Computed values

cubic perovskite barium iridate | r2SCAN+D4 | lattice constant a: 4.017 Å; vs measured: a = 4.101 Å (diffraction)
TmPO4 [I41/amd] | BLYP | lattice constant a: 6.938 Å | lattice constant c: 6.046 Å; vs measured: a = 6.829, c = 5.98 Å (diffraction)